r²SCAN run on tetragonal Al3Pd12Ta in P4/mmm finished: volume = 14.7 Å³ per atom
r²SCAN run on orthorhombic Mn3Os2Si in Immm finished: volume = 13.1 Å³ per atom
r²SCAN run on ScRh2Ga in Fm-3m finished: volume = 14.8 Å³ per atom
r²SCAN run on rhombohedral B6P in R-3m finished: volume = 8.7 Å³ per atom
r²SCAN run on tetragonal AuTiW2 in P4/nmm finished: volume = 16.1 Å³ per atom
r²SCAN run on hexagonal BeC3MgSi2 in P6_3/mmc finished: volume = 9.6 Å³ per atom
r²SCAN run on orthorhombic Fe3NiZr2 in Pmma finished: volume = 14.7 Å³ per atom
r2SCAN+rVV10 run on W3SeF16 in P-1 finished: volume = 15.2 Å³ per atom
HSE06+D3 run on monoclinic Li2Ca5(CO3)6·2H2O in P2_1/c finished: volume = 10.8 Å³ per atom
r²SCAN run on orthorhombic Ge3HoNi in Cmmm finished: volume = 17.6 Å³ per atom
r²SCAN run on triclinic O7Re2 in P-1 finished: volume = 15.0 Å³ per atom [lab value: O7Re2 (P212121): volume 14.38 Å³/atom (diffraction)]
r2SCAN+rVV10 run on tetragonal GaTe4Tl3 in I-42m finished: volume = 32.1 Å³ per atom
HSE run on orthorhombic Cu3PS4 in Pmn2_1 finished: volume = 17.6 Å³ per atom [lab value: volume 17.52 Å³/atom (diffraction)]
r2SCAN+rVV10 run on trigonal Al2I8MgSb4 in P-3m1 finished: volume = 37.3 Å³ per atom
r²SCAN run on rhombohedral As2Pd15 in R-3 finished: volume = 15.3 Å³ per atom
r2SCAN+U+rVV10 run on trigonal CoO2 in P-3c1 finished: volume = 10.3 Å³ per atom [lab value: CoO2 (Cm): volume 10.12 Å³/atom (diffraction)]
HSE run on tetragonal CaO8S2Zn in P-4n2 finished: volume = 14.2 Å³ per atom
r2SCAN+rVV10 run on CaSn2Cl6 in P42/mnm finished: volume = 30.2 Å³ per atom
r²SCAN run on trigonal BIr36Zn36 in P3m1 finished: volume = 13.8 Å³ per atom
r²SCAN run on orthorhombic Ba2Nb2O10RbTa in Cmcm finished: volume = 15.9 Å³ per atom
vdW-DF3-opt2 run on monoclinic AsH7Li2N2 in C2 finished: volume = 10.7 Å³ per atom
r²SCAN run on trigonal Lu2O2S in P-3m1 finished: volume = 15.4 Å³ per atom
r²SCAN run on tetragonal Cu2P2Sc in I4/mmm finished: volume = 14.3 Å³ per atom
r²SCAN run on rhombohedral Sc5Ti2B8C2H2 in R-3m finished: volume = 9.9 Å³ per atom
r2SCAN+rVV10 run on orthorhombic ordered Sr0.75Ca0.25Se in Cmmm finished: volume = 29.3 Å³ per atom
r2SCAN+rVV10 run on ZrAs2O5 in P-1 finished: volume = 14.1 Å³ per atom
r²SCAN run on RbCuPdSe5 in P21/m finished: volume = 25.9 Å³ per atom
r²SCAN run on tetragonal NiOReTi3V in I4_1md finished: volume = 13.1 Å³ per atom
r²SCAN run on tetragonal Ge4Ho3Ir4Si6Sr2 in P4/mbm finished: volume = 19.0 Å³ per atom
r²SCAN run on hexagonal N2NiW in P6_3/mmc finished: volume = 9.5 Å³ per atom
r²SCAN run on Ca8Y4Cu3O6N6 in Immm finished: volume = 14.4 Å³ per atom
r²SCAN run on SrLa3Cr4O12 in Cm finished: volume = 11.5 Å³ per atom